DFT results

Li₂O₃Si(100) surface (space group No. 36) / r2SCAN+rVV10 / surface energy: 0.8 J/m²
chervetite (O₇Pb₂V₂), (001) surface / r²SCAN / adsorption energy of CO by r2SCAN: -0.11 eV / adsorption energy of H2O by r2SCAN: -0.51 eV / adsorption energy of CO less that of H2O by r2SCAN: 0.40 eV
Cu₂Ga₂Sm (space group No. 139) / r²SCAN / density: 7.99 g/cm³ / energy above competing phases: 9 meV/atom / states at Fermi level: 0.46 per eV per atom
AsRuTe (space group No. 14), neutral Te vacancy, Te-rich / r2SCAN+rVV10 / defect formation energy: 4.0 eV
Li5TaO5 (space group C2/m), Ir on Ta's site / the study of a defect (r2SCAN, along one configuration coordinate) / width of the defect's emission band at half its height, at 300 K: 0.69 eV / defect's Huang-Rhys factor: 11.4
C₅Hf₄Nb (space group No. 166), dilute Se impurity / r²SCAN / heat of solution of Se on C's site: 1.12 eV / heat of solution of Se on C's site at saturation: 2.47 eV / change of volume by one atom of Se on C's site: 15.3 Å³
Ga₂Mn (space group No. 123) / r²SCAN / energy of formation: -0.2 eV per atom
O₄SnV (space group No. 109) / HSE06 / largest atomic moment: 0.82 μB / magnetisation: 0.00 T / lead of parallel spins over the best other order: -1 meV per magnetic atom
Co₄GdSn₆ (space group No. 121) / r²SCAN / net moment: 0.8 μB per atom
Gd2TiO5 (space group Pnma) / r²SCAN / elongation of the equilibrium shape: 1.209 / flatness of the equilibrium shape: 1.13 / share of the equilibrium shape on its main form of face: 51 % / mean surface energy of the equilibrium shape: 1.00 J/m² / formation energy of a 5 nm particle: -3.546 eV per atom / sphericity of the equilibrium shape: 0.88
IrNb₈Rh₂₃ (space group No. 123) / r²SCAN / density: 11.85 g/cm³ / energy above competing phases: 6 meV/atom / cohesive energy: 6.32 eV/atom / states at Fermi level: 0.53 per eV per atom
Zn2Al2O5 (space group R3m), (11-20) surface / r²SCAN / ionization potential: 5.9 eV
TiGeO4 (space group Cmmm), gap: HSE06 / the Bethe-Salpeter equation (on r2SCAN's bands) / binding energy of the lowest singlet exciton by the Bethe-Salpeter equation: 0.284 eV / separation of the lowest singlet from the first that isn't dark: 218 meV / height of the lowest singlet exciton above the lowest triplet: 10.8 meV
BeKO₄P (space group No. 33) / HSE06 / computed band gap: 7.2 eV
ellisite (AsS₃Tl₃), neutral S vacancy / r²SCAN / change of the net moment by a vacancy: 0.00 μB
Pt5Te4 (space group P21/c), interstitial Cu / r²SCAN / binding energy of one added Cu atom: -0.87 eV / volume that one added Cu atom takes up: 9.0 Å³ / change of the cell's net moment with one Cu atom added: 0.00 μB
GeK₂S₄Zn (space group No. 82) / r²SCAN / computed band gap: 3.0 eV
GaHf₃N₂(101̄2) surface (space group No. 194) / r²SCAN / surface energy: 1.9 J/m²
Al₂BaTe₄ (space group No. 125) / r²SCAN / volume: 36 Å³ per atom [expt.: volume = 34.77 Å³/atom (diffraction)]
AgSb₃Sn₂(010) surface (space group No. 9) / r²SCAN (remark: on (010), O next to Sn, H to Sb) / barrier to splitting gaseous H2O in r2SCAN: 0.44 eV / barrier to splitting adsorbed H2O in r2SCAN: 1.00 eV / transition-state energy for splitting H2O in r2SCAN: 0.441 eV / energy of H2O's fragments side by side in r2SCAN: -0.45 eV
Lu₇O₃₂RuY₈ (space group No. 8) / PBE0 / density: 7.07 g/cm³ / energy above competing phases: 115 meV/atom
Ni₂W(110) surface (space group No. 71), no spin / r²SCAN / surface energy: 2.6 J/m²
AlCo₆Mn₅(100) surface (space group No. 65) / r²SCAN / work function: 4.5 eV
TiAs (space group P63/mmc) / r2SCAN+rVV10 / density: 5.96 g/cm³ / energy above competing phases: -148 meV/atom / cohesive energy: 5.07 eV/atom / states at Fermi level: 0.45 per eV per atom